| compound | symmetry | case | measured | functional | remark | result |
|---|---|---|---|---|---|---|
| orthorhombic vanadium selenide (VSe2) | Cmce | nanosheet, layer count 4 | VSe2 (P-3m1): work function = 5 eV (film, 1 layer, 300 K, synchrotron photoemission) | v2-sregTM | - | work function 5.50 eV |
| tetragonal Co-Pt compound Co3Pt (100) surface | I4/mmm | 5.4 Å thick | - | HSEsol | - | theoretical electronic band gap 0.00 eV |
| trigonal W3MoSe3Te5 | P3m1 | Sb atom occupying a W lattice site (next to 6 Se), 1 in every 9 substituted | - | HSE06 | doubtful: it includes the strain energy of another functional's geometry | substitutional energy 3.27 eV |
| IrAl3 | P63/mmc | - | - | rMS-RPBEl | - | formation energy from the elements -0.67 eV per atom |
| rhombohedral La8As3P3N | R-3m | neutral La vacancy (6-fold site), 30-site supercell | - | mTASK | - | DOS near E_F (about ±0.4 eV) 0.197 states/eV per atom |
| orthorhombic Ti-Au-Ga compound Ti6AuGa5 | Immm | - | - | LDA | doubtful: it includes the strain energy of another functional's geometry | formation energy from the elements -0.53 eV per atom |
| Ta2WMoSe8 | P-6m2 | Sb substituting for Se (site 2 of 4), 1 in 32 | - | r2SCAN+D3(BJ) | - | unit-cell edge length a 3.382 Å; unit-cell parameter c 25.95 Å; mean dopant-site bond length (CN = 3) 2.747 Å; per-atom volume change ΔV/V_0 0.503 % |
| SrCa2Zn3 | P4/mmm | (110) surface, 10.4 Å film | - | r2SCAN+rVV10 | - | surface formation energy 0.78 J m⁻² |
| Pt3AgZn2 | P4/mmm | neutral Ag-on-Pt antisite (next to 4 Pt and 8 Zn), 24-atom cell, from the pure elements | - | r2SCAN | - | defect formation energy 0.85 eV |
| monoclinic lanthanum platinum germanide (LaPtGe2) | P2_1/m | - | - | HSE06 | - | DOS near E_F (about ±0.4 eV) 0.315 states/eV per atom |
| Cs2KIrF6 | Fm-3m | (110) surface, 12.8 Å film | - | HSE06 | - | conduction band minimum below the vacuum level 1.46 eV |
| orthorhombic magnesium mercury sulfide (MgHgS2) | Pmn2_1 | - | - | r2SCAN | - | bulk modulus K 59 GPa |
| Ca5PdAu4 | - | (110) film, about 8 Å thick | - | PBEsol | - | work function 2.95 eV |
| hexagonal K6AsBi (11-20) surface | P-6m2 | 8.9 Å thick | - | WC | doubtful: it includes the strain energy of another functional's geometry | surface formation energy 0.34 J m⁻² |
| Hf9TaNb2O3 | P-3m1 | - | - | LAK | doubtful: it includes the strain energy of another functional's geometry | formation energy from the elements -1.09 eV per atom |
| tetragonal Np | P4/nmm | Zr on a lattice site (site 2 of 2), 1 in every 32 substituted | - | SOGGA | doubtful: it includes the strain energy of another functional's geometry | substitutional energy 1.33 eV |
| monoclinic hafnium tantalum niobium sulfide (HfTaNb2S8) | C2/m | nanosheet, 1L | - | rVV10 | - | cleavage energy E_cl 0.46 J m⁻² |
| LaPd2GeSb | P4/nmm | (110) surface, 6.7 Å film | - | HSE06 | - | DOS near E_F (about ±0.2 eV) 0.611 states/eV per atom |
| monoclinic magnesium cadmium oxide (Mg2CdO3) | Cc | (010) surface, 5.0 Å thick | - | HSE06 | - | theoretical electronic band gap 3.24 eV |
| rhombohedral Na5H4F | R-3m | neutral native H interstitial, 30-site supercell | - | PBEsol | - | theoretical largest gap near E_F 2.625 eV; theoretical energy gap between occupied and unoccupied states 0.391 eV |
| cubic cobalt gallium boride (Co21Ga2B6) | Fm-3m | P atom occupying a B lattice site, 1 in every 6 substituted | - | HSE06 | doubtful: the cells may be in different spin or electronic states, so their differences needn't come from the stated change | DOS near E_F (about ±0.4 eV) 0.294 states/eV per atom; spin polarization P close to the Fermi level -27.82 %; total spin moment m_s of the cell 32.04 μB; maximum local spin moment 2.262 μB |
| orthorhombic Sc-Ti-Ni-Pd compound Sc3TiNi2Pd2 | F222 | - | - | PBEsol | - | DOS near E_F (about ±0.4 eV) 0.902 states/eV per atom; ΔH_mix relative to Sc3TiPd4 (I4/mmm) and Sc3TiNi4 (I4/mmm) 21.44 meV per atom |
| 1T''-VTe2 | - | nanosheet, layer count 2 | - | HSE03 | - | theoretical electronic band gap 0.00 eV |
| tetragonal Fe-Pt-Ni compound Fe9PtNi2 | P4/mmm | - | - | vdW-DF2 | - | DOS near E_F (about ±0.4 eV) 1.198 states/eV per atom; spin polarization P close to the Fermi level -34.93 %; maximum local spin moment 2.568 μB |